First-principles data

orthorhombic ordered Al0.125In0.125Ga0.75Sb0.75As0.25 (space group Imm2, no. 44), -1.6% uniaxial strain parallel to [010] by r²SCAN -> cell length a 8.616 Å, cell length b 8.471 Å, c-axis length 12.27 Å, density 5.343 g cm⁻³, mean NN distance 2.586 Å, smallest first-neighbour distance of antimony 2.618 Å
WMoO6 (space group P4/n), +2.4% biaxial strain in the (001) plane by GGA-PBEsol -> cell length a 5.312 Å, c-axis length 7.942 Å, density 5.568 g cm⁻³, mean NN distance 1.810 Å, smallest first-neighbour distance of oxygen 1.715 Å, largest O–ligand distance in the first coordination shell 1.904 Å
orthorhombic CuBiSCl2 (space group Cmcm, no. 63), +2% uniaxial strain parallel to [100] by PBE+D3(BJ) -> cell length a 4.094 Å, cell length b 12.39 Å, c-axis length 8.431 Å, density 5.831 g cm⁻³, mean NN distance 2.552 Å, smallest first-neighbour distance of bismuth 2.713 Å [measured: CuBiSCl2 (Cmcm): a = 3.969, b = 12.786, c = 8.597 Å (X-ray diffraction on powder and single crystals, on the paper's own axes)]
rhombohedral ordered Hg0.2Cd0.4Zn0.4S (space group R3m, no. 160), +2% equibiaxial strain in (0001) by GGA-PBE -> cell length a 4.134 Å, c-axis length 49.48 Å, density 4.872 g cm⁻³, mean NN distance 2.459 Å, smallest first-neighbour distance of cadmium 2.551 Å, largest Cd–ligand distance in the first coordination shell 2.564 Å
3R-molybdenum diselenide, +1% equibiaxial strain in (0001) by PBE+D3(BJ) -> cell length a 3.317 Å, c-axis length 18.87 Å, density 7.038 g cm⁻³, mean NN distance 2.534 Å, smallest first-neighbour distance of molybdenum 2.534 Å, largest Mo–ligand distance in the first coordination shell 2.535 Å [measured: unstrained MoSe2 (3-layer polytype, R3m): a = 3.292, c = 19.392 Å (powder); unstrained MoSe2 (hexagonal, P63/mmc): density = 6.9 g/cm³ (298 K)]
K2MoCl6 (space group Fm-3m), +1.5% biaxial strain in the (111) plane by GGA-PBEsol -> cell length a 9.754 Å, density 2.770 g cm⁻³, mean NN distance 2.599 Å, smallest first-neighbour distance of molybdenum 2.366 Å, largest Mo–ligand distance in the first coordination shell 2.366 Å, strain component in the direction normal to (111) -0.962 % [measured: unstrained K2MoCl6 (Fm-3m): a = 9.85 Å (powder)]
Zr2Mn3Si4 (space group Cmce) by GGA-PBE -> cell length a 5.262 Å, cell length b 14.16 Å, c-axis length 6.872 Å
fcc Fe (space group Fm-3m) by GGA-PBE (remark: not the ground state) -> cell length a 3.480 Å, density 8.804 g cm⁻³, mean NN distance 2.461 Å [measured: a = 3.647 Å (γ (fcc), phase stable 912-1394 C), density = 7.65 g/cm³ (γ, fcc, high-temperature phase)]